HfZr [Pm-3m]; DFT-PBEsol; density of states within about 0.2 eV of the Fermi level: 1.694 states/eV per atom; mean Fermi velocity: 4.032 10⁵ m/s; energy relative to the P-6m2 structure: 115.2 meV/atom
Ga3PAsSb [No. 44]; rev-vdW-DF2; volume: 24.8 Å³ per atom
CoNiGeSi [Pmc21]; DFT (LDA); longest distance from Ni to its first shell of neighbours: 2.740 Å
Sn4Ge9Si3 [No. 156]; DFT-PBEsol; lattice constant a: 4.131 Å; lattice constant c: 27.13 Å; density: 5.023 g/cm³; mean distance to the nearest neighbour: 2.487 Å; shortest distance from Si to its first shell of neighbours: 2.404 Å; longest distance from Si to its first shell of neighbours: 2.557 Å
Ag2S [No. 225]; DFT-PBE; volume: 20.2 Å³ per atom [experiment: Ag2S (P21/c): volume 18.90 Å³/atom (diffraction)]
Sb4Al2P3As3 [No. 156], pressurized to 1 GPa; r2SCAN0; calculated band gap: 0.00 eV
PdNi7Si4 [P-3m1], at 5 GPa; BLYP; density of states within about 0.4 eV of the Fermi level: 0.481 states/eV per atom
GaAl4P4As [No. 160]; GFN1-xTB (tight binding); lowest optical phonon at the zone centre (negative if imaginary): 48.90 cm⁻¹
SnSi4C5 [R3m], -1.5% biaxial strain in the (0001) plane; PET-OMAD-S+D3(BJ) (machine-learned potential); energy relative to the unstrained cell: 8.144 meV/atom; mean in-plane stress, positive in tension: -8.004 GPa
Pb2PdO3 [No. 71]; DFT-PBE; density: 9.784 g/cm³; mean distance to the nearest neighbour: 2.213 Å; lattice constant a: 3.622 Å; lattice constant b: 4.077 Å; lattice constant c: 13.07 Å; mean distance from the Pb site to its 7 nearest neighbours: 2.680 Å
Ti2Ru3RhAl2 [P4/mmm], +2% biaxial strain in the (001) plane, other dimensions held; DFT (r2SCAN) (remark: doubtful); energy relative to the unstrained cell: 16.43 meV/atom
LaPt3B [No. 191]; PW91; density of states within about 0.2 eV of the Fermi level: 0.438 states/eV per atom